DFT results

| compound | symmetry | case | expt. | theory | result |
|---|---|---|---|---|---|
| rhombohedral potassium iodate | R3m, rhombohedral | - | KIO3 (P1): density 3930 kg/m³, or 3.93 g/cm³ (305 K) | r²SCAN | density 3.98 g/cc; decomposition energy ΔE_d (compound minus competing phases) 8 meV/atom; atomization energy per atom 3.11 eV per atom |
| Ru2AlSi | Fm-3m, cubic | - | - | r²SCAN | electrical resistivity due to phonon scattering at room temperature in the direction of highest conductivity, calculated with r²SCAN 5.66 μΩ·cm; resistivity anisotropy ρ_max/ρ_min (r2SCAN) 1; electrical resistivity due to phonon scattering at 77 K, calculated with Ziman's formula and the r2SCAN functional 0.58 μΩ·cm; r2SCAN relative temperature coefficient of the electron-phonon resistivity, d(ln ρ)/dT, at room temperature 0.39 % per K; Drude relaxation time at room temperature (r2SCAN) 19.0 fs; Drude plasma frequency calculated with r2SCAN 6.75 eV |
| La3O4Br | Amm2, orthorhombic | - | - | r²SCAN | calculated E_g^dir 3.69 eV |
| LiSrP | P6_3/mmc, hexagonal | - | - | DD-r2SCANH with spin-orbit coupling | smallest vertical gap relative to the band gap E_g, both from DD-r2SCANH 0.14 eV |
| La3Si6N11 | P4bm, tetragonal | - | - | DD-r2SCANH with spin-orbit coupling | calculated energy gap 4.91 eV |
| LiRu3Al4 | P4/mmm, tetragonal | - | - | r²SCAN | ρ(300 K) for 8 nm × 8 nm wire from r2SCAN 18.6 μΩ·cm |
| Fe3Se2S4 | P2_1/c, monoclinic | temperature: 600, doping: 21 | - | r²SCAN | N_v*K* (n-type, n = 10²¹ cm⁻³, T = 600 K) 4.0; n-type power factor anisotropy at 600 K (best-axis peak over worst-axis value at the same doping) 1.8; Fermi surface complexity factor at a hole concentration of 10²¹ cm⁻³ and 600 K 1.8; p-type power factor anisotropy at 600 K (best-axis peak over worst-axis value at the same doping) 1.1 |
| K3ReH6 | Fm-3m, cubic | - | - | r²SCAN | magnetic moment per atom 0.00 μB per atom |
| PbLaAlS4 | P21 | - | - | r²SCAN | volume 26.4 Å³ per atom |
| BiSbO3 | Pna2_1, orthorhombic | - | - | PBEsol | magnetic moment per atom 0.00 μB per atom |
| K2BeSnSb2 | R3m | - | - | r²SCAN | highest Γ-point phonon frequency without LO–TO splitting 462 cm^-1; wavenumber of the most intense infrared absorption band 462 cm^-1; relative contribution of the strongest band to the total infrared intensity 70 %; IR intensity of the strongest mode 754 km/mol per formula unit; total integrated infrared absorption intensity per unit volume 5.59 km/mol per Å³ |
| Sc3RuC4 | Immm, orthorhombic | - | - | r²SCAN | density 5.12 g/cc; decomposition energy ΔE_d (compound minus competing phases) -93 meV/atom; atomization energy per atom 6.69 eV per atom; electronic density of states at the Fermi level N(E_F) 0.32 per eV per atom |
| K6CdO4 | P6_3mc, hexagonal | - | - | r²SCAN | formation energy -1.26 eV per atom |
| PbGeS3 | Cc, monoclinic | - | PbGeS3 (monoclinic, P21/c): density 5.05 g/cm³ | r2SCAN+rVV10 | density 4.81 g/cc; decomposition energy ΔE_d (compound minus competing phases) 50 meV/atom; atomization energy per atom 3.77 eV per atom |
| AcAlO3 | Pm-3m, cubic | - | - | an independent-particle absorption spectrum (r2SCAN, shifted to HSE06's gap) | polarization anisotropy of the absorption onset 0.00 eV; abs. coeff. (589 nm) 0.00 per μm; Δn at 589 nm 0.000; calculated offset of the absorption edge above E_g 1.50 eV |
| Ca4Rh3H12 | Im-3m, cubic | - | - | linear response in r2SCAN | λ_e-ph 0.18 |
| KAlSiO4 | P31c, trigonal | - | volume 14.32 Å³/atom (diffraction) | r²SCAN | volume 14.4 Å³ per atom |
| ZrSnTe | P4/nmm, tetragonal | - | - | r²SCAN | spectral width of the hyperbolic region 0.41 eV; chroma 1; CIELAB lightness 75; a* (CIE 1976 L*a*b*) 1; b* component in CIE L*a*b* color space 0.00; smallest eigenvalue of the plasma frequency tensor 0.81 eV |
| gold tribromide (AuBr3) | I4/mcm, tetragonal | - | - | r2SCAN+rVV10 | magnetic moment per atom 0.00 μB per atom |
| Li2Cd3SnSb4 | P4/mmm | - | - | r2SCAN, from the optical spectrum | ħω_p (Drude) 7.84 eV |
| potassium germyl (KGeH3) | R3m, rhombohedral | - | - | the Wannier-Mott model (on r2SCAN's masses and permittivity) | effective Bohr radius of the Mott-Wannier exciton 6.5 Å; exciton binding energy E_b (Wannier–Mott model) 0.366 eV |
| RhZnSb | F-43m, cubic | - | - | r2SCAN+rVV10 | magnetic moment per atom 0.00 μB per atom |
| LuSn2 | Cmcm, orthorhombic | - | - | r²SCAN | magnetic moment per atom 0.00 μB per atom |
| Na2HgS2 | Pnnm, orthorhombic | - | - | r2SCAN+rVV10 | magnetic moment per atom 0.00 μB per atom |